MgCd6Se6Te [R3m], neutral Te self-interstitial, 42 atoms/cell by HISS → computed width of the largest electronic gap close to EF 1.587 eV, computed electronic gap between occupied and empty levels 1.587 eV
NaAgCl6 [P-1], neutral Cl vacancy (3-fold site), 32 atoms/cell by DD-RSH-CAM → computed width of the largest electronic gap close to EF 2.130 eV, computed electronic gap between occupied and empty levels 1.828 eV, total spin moment ms of the cell 1 μB, largest single-site spin moment (m_max) 0.368 μB
Dion–Jacobson CsBiNb2O7, S dopant on an O site (site 4 of 4), 3.57% S substitution by DFT-HSE06 → computed width of the largest electronic gap close to EF 3.156 eV, computed electronic gap between occupied and empty levels 3.156 eV
huanzalaite (MgWO4), Co dopant on a Mg site, 1 of 8 replaced by vdW-DF2 → computed width of the largest electronic gap close to EF 0.872 eV, computed electronic gap between occupied and empty levels 0.872 eV [observed: undoped MgWO4 (wolframite, monoclinic, P2/c): band gap = 4.06 eV]
Ga6AlP5As2 [Cm], neutral As vacancy (site 2 of 2), 42-atom cell by HSE12 → computed width of the largest electronic gap close to EF 0.961 eV, computed electronic gap between occupied and empty levels 0.725 eV, total spin moment ms of the cell 1 μB, largest single-site spin moment (m_max) 0.192 μB
Ca2SnTe3 [Immm] by DFT-r2SCAN → computed width of the largest electronic gap close to EF 1.350 eV, computed electronic gap between occupied and empty levels 1.350 eV
BaGa2B2O7 [Cmcm], neutral B vacancy, 24 atoms/cell by DD-r²SCANH → computed width of the largest electronic gap close to EF 2.233 eV, computed electronic gap between occupied and empty levels 0.000 eV, total spin moment ms of the cell 3 μB, largest single-site spin moment (m_max) 1.028 μB
TlCuMnSe2 [I-4m2], Bi dopant on a Mn site, 1 of 5 replaced by HISS (remark: not the ground state) → computed width of the largest electronic gap close to EF 1.010 eV, computed electronic gap between occupied and empty levels 1.010 eV, total spin moment ms of the cell 19 μB, largest single-site spin moment (m_max) 4.524 μB
Sn3PtS4Se4 [P1], neutral Se vacancy (site 1 of 4), 24 atoms/cell by HSE06+D3(BJ) → computed width of the largest electronic gap close to EF 1.257 eV, computed electronic gap between occupied and empty levels 1.257 eV
MgZn2Se3 [I-4m2], neutral Mg vacancy, 30 atoms/cell by r²SCAN+D3(BJ) → computed width of the largest electronic gap close to EF 2.043 eV, computed electronic gap between occupied and empty levels 0.000 eV
Pb3SnS4 [Pmn2_1] by LMBJ → computed width of the largest electronic gap close to EF 0.996 eV, computed electronic gap between occupied and empty levels 0.996 eV
MgCdZnSe3 [Cm] by DFT-HSE06 → computed width of the largest electronic gap close to EF 2.367 eV, computed electronic gap between occupied and empty levels 2.367 eV
CuAlCl4 [I-4], Zn dopant on a Cu site, 20% Zn substitution by DFT-r2SCAN (remark: doubtful) → computed width of the largest electronic gap close to EF 1.251 eV [observed: undoped CuAlCl4 (P-42c): optical gap = 4.3 eV (powder, diffuse reflectance edge)]
Mg3Cd4Se2Te5 [P1], Hg substituting for Cd (site 1 of 4), 1 in 8 by MS1 → computed width of the largest electronic gap close to EF 1.397 eV, computed electronic gap between occupied and empty levels 1.397 eV
In3Ga2Al2As7 [I-4m2] by PBEsol0 → computed width of the largest electronic gap close to EF 1.672 eV, computed electronic gap between occupied and empty levels 1.672 eV
wolframite-type ScNbO4 [P2/c], In dopant on a Nb site, 1 of 4 replaced by r²SCANh → computed width of the largest electronic gap close to EF 3.001 eV, computed electronic gap between occupied and empty levels 1.292 eV, total spin moment ms of the cell 2 μB, largest single-site spin moment (m_max) 0.797 μB [observed: undoped ScNbO4 (monoclinic wolframite-type, P2/c): band gap = 4.8 eV (powder, UV-vis diffuse reflectance)]
Cd2InSbO6 [R3] by DFT-HSE06 → computed width of the largest electronic gap close to EF 2.382 eV, computed electronic gap between occupied and empty levels 2.382 eV
La3AgSnSe7 [P6_3] by DFT-HSE06 → computed width of the largest electronic gap close to EF 2.108 eV, computed electronic gap between occupied and empty levels 2.108 eV
delafossite CuAlO2 [R-3m] by HISS → computed width of the largest electronic gap close to EF 4.425 eV, computed electronic gap between occupied and empty levels 4.425 eV
MgTe [R-3m], Bi dopant on a Mg site, 1 of 14 replaced by HISS → computed width of the largest electronic gap close to EF 1.132 eV, computed electronic gap between occupied and empty levels 1.132 eV, total spin moment ms of the cell 1 μB, largest single-site spin moment (m_max) 0.407 μB [observed: undoped MgTe (F-43m): band gap = 3.6 eV]
K2H2FeOF5 [C2/c], Cs dopant on a K site, 1 of 8 replaced by TM → computed width of the largest electronic gap close to EF 1.630 eV, computed electronic gap between occupied and empty levels 1.630 eV
α-cristobalite GeO2 [P4_12_12], Sb dopant on a Ge site, 1 of 8 replaced by GW (G0W0 from r²SCAN) (remark: doubtful) → computed width of the largest electronic gap close to EF 2.690 eV [observed: undoped GeO2 (rutile, P42/mnm): band gap = 4.68 eV (10 K, optical absorption)]
Pd2AgS3 [P-3m1], Se substituting for S, 1 in 18 by DFT-HSE06 → computed width of the largest electronic gap close to EF 0.496 eV, computed electronic gap between occupied and empty levels 0.496 eV
Ba8AgAs5 [I-4], neutral Ag-on-As antisite (site 2 of 2), 28 atoms/cell by r²SCAN50 (remark: doubtful) → computed width of the largest electronic gap close to EF 2.324 eV, computed electronic gap between occupied and empty levels 2.324 eV
MgCu2F8 [I422], Zn dopant on a Cu site, 1 of 8 replaced by r²SCANh → computed width of the largest electronic gap close to EF 1.665 eV, computed electronic gap between occupied and empty levels 1.665 eV, total spin moment ms of the cell 1 μB, largest single-site spin moment (m_max) 0.303 μB
ordered Ga0.375Al0.625As [Pmm2], neutral As vacancy (site 5 of 6), 64 atoms/cell by DFT-HSE06 → computed width of the largest electronic gap close to EF 1.264 eV, computed electronic gap between occupied and empty levels 0.000 eV
Sr3VN3 [Cmcm], neutral N vacancy (site 1 of 2), 28 atoms/cell by DFT-r2SCAN → computed width of the largest electronic gap close to EF 0.410 eV, computed electronic gap between occupied and empty levels 0.410 eV
CaAg2Se2 [P-3m1], Cd dopant on an Ag site, 1 of 12 replaced by DFT (LDA) → computed width of the largest electronic gap close to EF 0.219 eV, computed electronic gap between occupied and empty levels 0.000 eV
Cd4ZnS3Se2 [Cm], neutral Cd vacancy (site 2 of 4), 30 atoms/cell by DFT-HSE06 → computed width of the largest electronic gap close to EF 2.005 eV, computed electronic gap between occupied and empty levels 2.005 eV
ZnO, Te dopant on a Zn site, 1 of 18 replaced by DFT-r2SCAN → computed width of the largest electronic gap close to EF 1.047 eV, computed electronic gap between occupied and empty levels 0.453 eV [observed: undoped ZnO (P63mc): band gap = 3.2 eV (bulk)]
Mg4HfSnO8 [F-43m], neutral Hf-on-Mg antisite, 28 atoms/cell by HISS → computed width of the largest electronic gap close to EF 3.498 eV, computed electronic gap between occupied and empty levels 1.551 eV
Bi2Ge3O9 [P6_3/m], Zn dopant on a Bi site, 1 of 4 replaced by DD-r²SCANH → computed width of the largest electronic gap close to EF 4.600 eV, computed electronic gap between occupied and empty levels 0.169 eV, largest single-site spin moment (m_max) 0.120 μB